Calculated properties

Within MACE-MPA-0 (machine-learned potential), ScPd₂Te₃ (P3̄m1) (remark: without LO-TO splitting) is found to have a highest phonon wavenumber at q = 0 (without LO–TO splitting) of 182 1/cm.
Within DFT (r2SCAN), YWF6 (Fm-3m) (-0.5% biaxial strain in the (001) plane) is found to have a ρ of 4.323 g/cm3, an average distance from each atom to its closest neighbor of 2.053 Å, a smallest first-neighbour distance of yttrium of 2.161 Å, a longest Y–neighbour distance in the first coordination sphere of 2.174 Å and a perpendicular strain ε_⊥ along the (001) normal of 0.084 %.
In₆N₄PAs (P3m1) was studied in hybrid DFT (HSE06), where its theoretical E_g equals 0.00 eV.
Within LAK, Al₅Ga₃N₇Sb (P3m1) (remark: doubtful: it includes the strain energy of another functional's geometry) is found to have an E_f of -0.98 eV atom⁻¹.
zinc-blende ZnSe (F-43m) was studied in DFT (PBEsol), where its theoretical E_g equals 1.23 eV. In the lab, ZnSe (F-43m) shows a band gap of 2.7 eV (zincblende, 298 K).
Mg (Im3̄m) was studied in PET-OMat-S (machine-learned potential), where its mean atomic volume equals 22.6 Å³/atom. In the lab, Mg (P63/mmc) shows a volume of 23.24 Å³/atom (diffraction).
Within MACE-MPA-0 (machine-learned potential), Lu₂BaO₄ (Fd3̄m) is found to have an E_f of -3.48 eV atom⁻¹.
In₃AuRh₄ (P4/mmm) was studied in BEEF-vdW, where its E_f equals -0.30 eV atom⁻¹.
TaWMo3 (Cm) was studied in DFT (r2SCAN), where its lattice parameter along the a axis equals 13.12 Å, its lattice parameter b equals 4.494 Å, its c lattice constant equals 2.767 Å, its ρ equals 13.42 g/cm3, its average distance from each atom to its closest neighbor equals 2.728 Å and its conventional unit cell angle β equals 98.05 degrees.
Within DFT (PBEsol), Ni₃Pd₃Co (R3m) is found to have a mean atomic volume of 12.4 Å³/atom.
Within DFT (r2SCAN), Al₅In₂As₆Sb (R3m) (uniaxial [11̄00] strain of -0.75%) is found to have a lattice parameter along the a axis of 4.117 Å, a c lattice constant of 71.55 Å, a ρ of 4.418 g/cm3, an average distance from each atom to its closest neighbor of 2.501 Å, a smallest first-neighbour distance of antimony of 2.645 Å and a longest Sb–neighbour distance in the first coordination sphere of 2.702 Å.
Within DFT (PBEsol), AlNiHf (P6̄2m) (uniaxial [11̄00] strain of -2.4%) is found to have a mean atomic volume of 15.2 Å³/atom.
Within HSE06+D3(BJ), RuO₄ (C2/c) (uniaxial [100] strain of -0.75%) is found to have a theoretical E_g of 3.48 eV.
Cu₆Pt (R3̄) (in the NiCu₆ lattice) was studied in optB88-vdW, where its D(E) averaged from about 0.2 eV below to about 0.2 eV above E_F equals 0.282 states/eV per atom.
FeP₂S₄ (C2/m) was studied in PBEsol+DMFT, where its theoretical E_g equals 0.00 eV.
SrRa₄Te₅ (R3̄m) (in the Ba₄SrTe₅ lattice) was studied in hybrid DFT (HSE06), where its theoretical smallest valence-to-conduction band gap at the same k-point equals 2.734 eV.